{"formula": "YAu2In", "sg": "Fm-3m", "case": "on the lattice of ZrAu2In", "xc": "HSE06", "lowest optical phonon frequency at Γ (imaginary shown as negative) [cm⁻¹]": 81.96}
{"formula": "Ba3 O8 V2", "sg": "R-3m, No. 166", "case": "-1% (0001) biaxial strain", "xc": "PET-OMat-S (machine-learned potential)", "strain energy per atom [meV atom⁻¹]": 1.156, "avg. in-plane stress (+ = tension) [GPa]": -1.123}
{"formula": "Al1 Au2", "sg": "Cmc21, No. 36", "xc": "r²SCAN", "lowest optical phonon frequency at Γ (imaginary shown as negative) [cm⁻¹]": 33.33}
{"formula": "Ga1 Na1 S2", "sg": "P-3m1, No. 164", "xc": "PET-OMat-S (machine-learned potential)", "heat of formation [eV per atom]": -0.83}
{"formula": "rocksalt CsF", "case": "uniaxially strained by +1.6% along [001], zero transverse strain", "xc": "LDA", "strain energy per atom [meV atom⁻¹]": 1.333, "σ (uniaxial, tension positive) [GPa]": 1.087}
{"formula": "rutile VO2", "sg": "P42/mnm, No. 136", "case": "+1.5% (110) biaxial strain", "xc": "r²SCAN", "magnetic moment per atom [μB per atom]": 0.33}
{"formula": "Al2Se2Te", "sg": "I41md", "case": "-3% uniaxial strain along [100]", "xc": "PET-OMAD-S (machine-learned potential)", "strain energy per atom [meV atom⁻¹]": 4.136, "σ (uniaxial, tension positive) [GPa]": -1.477}
{"formula": "Rh2NiZn4", "sg": "I4/mmm", "xc": "SevenNet-0 (machine-learned potential)", "bulk modulus B [GPa]": 132}
{"formula": "In2 S5 Sn1", "sg": "P1, No. 1", "xc": "PET-MAD-S 1.6 (machine-learned potential)", "lowest optical phonon frequency at Γ (imaginary shown as negative) [cm⁻¹]": 43.17}
{"formula": "alpha-GeSe", "sg": "Pnma, No. 62", "xc": "rVV10", "cell volume per atom [Å³ per atom]": 25.0, "expt.": "volume 22.57 Å³/atom (diffraction)"}
{"formula": "Lu2Se3", "sg": "R-3c", "xc": "r²SCAN", "lowest optical phonon frequency at Γ (imaginary shown as negative) [cm⁻¹]": 59.52, "average electronic part of the relative permittivity": 6.572, "zero-frequency electronic refractive index (directional average)": 2.563, "linear birefringence (e-ray index minus o-ray index)": 0.004}
{"formula": "Au1 Mg4 Pd2 Rh1", "sg": "R-3m, No. 166", "case": "[0001] axis strained uniaxially by -2%", "xc": "HSE06", "computed band gap E_g [eV]": 0.00}
{"formula": "Cu1 Ga1 Y2", "sg": "Fm-3m, No. 225", "xc": "r²SCAN", "lattice parameter a [Å]": 7.059, "ρ [g/cm^3]": 5.873, "mean nearest-neighbor separation [Å]": 3.057}
{"formula": "S1 Si3 Te2 Y6", "sg": "C2/m, No. 12", "xc": "HSE12", "cell volume per atom [Å³ per atom]": 25.6}
{"formula": "Al4P2AsSb", "sg": "R3m", "case": "at 4 GPa", "xc": "PET-OMat-S (machine-learned potential)", "cell volume per atom [Å³ per atom]": 22.4}
{"formula": "Ge4 O1 S7", "sg": "P1, No. 1", "xc": "HSE06", "computed lowest direct bandgap [eV]": 3.280}
{"formula": "ordered In0.5Ga0.5As0.25Sb0.25P0.5", "sg": "Pm, No. 6", "xc": "HISS", "hole conductivity effective mass (directional harmonic mean) [m_0]": 0.191, "energy of mixing ΔE_mix (reference states: In2Ga2AsSb3 and In2Ga2AsP3, both in space group Pm) [meV atom⁻¹]": 10.69}
{"formula": "Bi2 Co2 Ti1 V1", "sg": "P-4m2, No. 115", "xc": "r²SCAN", "remark": "doubtful", "heat of formation [eV per atom]": -0.05}
{"formula": "Ga1 Ta1 V1", "sg": "Imma, No. 74", "case": "-0.5% (100) biaxial strain", "xc": "PBEsol", "cell volume per atom [Å³ per atom]": 14.7}
{"formula": "ordered Al0.75In0.25Se", "sg": "Pm-3m, No. 221", "case": "[110] axis strained uniaxially by +1.6%", "xc": "TM", "remark": "doubtful", "mean density of states in a window of roughly ±0.2 eV centred on E_F [states/eV per atom]": 0.468}
{"formula": "ordered Si0.1Ge0.9", "sg": "I-4m2, No. 119", "case": "[110] axis strained uniaxially by -1.6%", "xc": "Tersoff (force field)", "cell volume per atom [Å³ per atom]": 22.2}
{"formula": "Bi1 P1 Sc2", "sg": "P63/mmc, No. 194", "case": "under 1 GPa", "xc": "MACE-MPA-0 (machine-learned potential)", "cell volume per atom [Å³ per atom]": 22.2}
{"formula": "beta-Y2Si2O7", "xc": "sX-LDA", "computed band gap E_g [eV]": 6.21}
{"formula": "Zr4GeSi", "sg": "I422", "case": "-3% biaxial strain in the (100) plane", "xc": "HISS", "remark": "without LO-TO splitting", "highest optical phonon frequency at Γ [cm⁻¹]": 352}
{"formula": "ordered Zn0.5Hg0.5Se0.75Te0.25", "sg": "P3m1, No. 156", "xc": "Stillinger-Weber (force field)", "remark": "without LO-TO splitting", "highest optical phonon frequency at Γ [cm⁻¹]": 311}
{"formula": "Ca1 Cd1 O8 Sn3", "sg": "Cm, No. 8", "xc": "PBEsol", "Debye temperature Θ_D from the average sound velocity [K]": 367.8}
{"formula": "ordered ScMoSn0.75Ge0.25", "sg": "I4mm, No. 107", "xc": "PET-OMat-S (machine-learned potential)", "heat of formation [eV per atom]": -0.29}
{"formula": "Ti2Ag5Au", "sg": "Cmmm", "xc": "EAM (force field)", "remark": "doubtful: the cell and its end members may not have kept one structure", "energy of mixing ΔE_mix (reference states: TiAu3 and TiAg3, both in space group I4/mmm) [meV atom⁻¹]": -8.008}
{"formula": "Co1 Fe1 Mo1 Si1", "sg": "F-43m, No. 216", "xc": "HSE06", "cell volume per atom [Å³ per atom]": 12.1}
{"formula": "O5 Si1 Sr3", "sg": "P-43m, No. 215", "xc": "r²SCAN", "electron effective mass m* [m_0]": 0.42}
{"formula": "Al3 Hf2 W1", "sg": "R-3m, No. 166", "xc": "r²SCAN", "mean density of states in a window of roughly ±0.2 eV centred on E_F [states/eV per atom]": 0.573}
{"formula": "ordered In0.75Ga0.25Se0.5S0.5", "sg": "Cm, No. 8", "case": "under 3 GPa", "xc": "r²SCAN+D3(BJ)", "computed lowest direct bandgap [eV]": 1.444}